HSE gives wolframite-type manganese tungstate (remark: not the ground state) a direction-averaged hole mass m_h (harmonic mean) of 1.026 m_0 and a highest spin moment of any atom of 4.396 μB. As measured, it has an ordered moment of 4.6 μB (for Mn, at a low temperature, by neutron powder diffraction, on a polycrystal).